optB88-vdW gives LaLiTe2 in R-3m an atomic volume of 31.6 Å3/atom.
DFT (PBEsol) predicts that Al2CuLi4Zn in Cmmm has an atomic volume of 14.5 Å3/atom.
SevenNet-l3i5 (machine-learned potential) gives STeY2 in R-3m a lowest zone-centre optic mode frequency (negative when imaginary) of 102.5 1/cm.
r2SCAN meta-GGA predicts that O2Sc2Se in P-3m1 has an atomic volume of 14.3 Å3/atom.
r2SCAN meta-GGA gives NaICl6 in R-3 a harmonic average of the effective mass of holes over crystal directions of 4.007 m₀, a polycrystalline shear modulus in the Voigt-Reuss-Hill approximation of 6.80 GPa, a VRH Young's modulus of 17.33 GPa, a single-crystal elastic constant C11 of 21.37 GPa and a single-crystal elastic constant C12 of 6.77 GPa.
rVV10 predicts that In4Al2PBi5 in P3m1 has a heat of formation of 0.08 eV/atom.
PET-OMat-S (machine-learned potential) predicts that CuIn3Ni in P3m1 (remark: without LO-TO splitting) has a top zone-centre optical mode of 200 1/cm.
r2SCAN meta-GGA gives As2Ga3P in I-4m2 ((001) biaxial strain, ε_∥ = +2.4%, ε_⊥ = 0) an average nearest-neighbor distance of 2.452 angstrom, a shortest Ga–X distance (X in the first shell) of 2.426 angstrom and a longest Ga–neighbour distance in the first coordination sphere of 2.479 angstrom.
r2SCAN meta-GGA predicts that K3PS3 in R3m (remark: doubtful) has an average electron effective mass of 1.13 m₀.
DFT (PBEsol) predicts that FNa2O2Rh in P-3m1 has a single-crystal elastic constant C33 of 137.1 GPa, a single-crystal elastic constant C44 of 49.60 GPa, a ν_H of 0.255, a longitudinal acoustic velocity (polycrystalline average) of 5.972 km s⁻¹, a speed of sound (shear waves, polycrystal) of 3.425 km s⁻¹ and a Debye temperature (elastic) of 507.6 K.
r2SCAN meta-GGA predicts that As4C2Si in Pn-3m has a calculated density of 1.194 g/cm^3, an average nearest-neighbor distance of 1.860 angstrom, a lattice parameter along the a axis of 9.928 angstrom and an average distance from the As site to its first coordination shell of 1.744 angstrom.
r2SCAN meta-GGA predicts that GePPd2Sr in I4mm has a heat of formation of -0.83 eV/atom.
r²SCAN+D3(BJ) predicts that CuAu-ordered CuAlSe2 in P-4m2 (remark: without LO-TO splitting) has a top zone-centre optical mode of 379 1/cm.
PET-OMAD-S (machine-learned potential) predicts that AsCaISr in R3m has a single-crystal elastic constant C44 of 17.52 GPa, a ν_H of 0.234, a longitudinal acoustic velocity (polycrystalline average) of 3.578 km s⁻¹, a speed of sound (shear waves, polycrystal) of 2.110 km s⁻¹ and a Debye temperature (elastic) of 218.8 K.
HISS predicts that AuBi3Fe in P21/m has a spin polarisation near the Fermi level of 5.93 % and a largest on-site spin moment of 2.986 Bohr magnetons.
PET-OMat-S+D3(BJ) (machine-learned potential) predicts that BeTe2Zn in P-4m2 has an atomic volume of 24.9 Å3/atom.
SevenNet-0 (machine-learned potential) gives IrRh2Pt in I-4m2 a lowest zone-centre optic mode frequency (negative when imaginary) of 70.77 1/cm.
r2SCAN meta-GGA predicts that YZrCu2Ge2 in P-6m2 has a calculated density of 7.027 g/cm^3, an average nearest-neighbor distance of 2.558 angstrom, a lattice parameter along the a axis of 4.091 angstrom, a length of lattice vector c of 7.378 angstrom and an avg. NN distance at the Ge site (3 neighbors) of 2.395 angstrom.
HSE06 hybrid DFT gives Ta3V2 in I4/mmm a bulk modulus of 200 GPa.
HSE06 hybrid DFT gives AlCu3Sr2 in Cm (remark: doubtful: this method may have relaxed the cell to another structure than the given one) an atomic volume of 23.5 Å3/atom.
PET-OMAD-S (machine-learned potential) gives AlCu2Ti in Fm-3m an atomic volume of 13.2 Å3/atom. In experiments on it, the volume is 13.66 Å³/atom (diffraction).
PET-OMat-S (machine-learned potential) predicts that PdGa3 in Cmcm has a polycrystalline shear modulus in the Voigt-Reuss-Hill approximation of 11.26 GPa, a VRH Young's modulus of 31.49 GPa, a ν_H of 0.398, a longitudinal acoustic velocity (polycrystalline average) of 3.020 km s⁻¹, a speed of sound (shear waves, polycrystal) of 1.241 km s⁻¹ and a Debye temperature (elastic) of 159.8 K.
PET-MAD-S 1.6 (machine-learned potential) gives Hg2S5Sn2Zn in R3m an atomic volume of 27.5 Å3/atom.
rev-vdW-DF2 gives 1T-PtS2 in P-3m1 (at 6 GPa) an atomic volume of 16.3 Å3/atom. In the lab, PtS2 (P-3m1) at ambient pressure shows a volume of 18.26 Å³/atom (diffraction).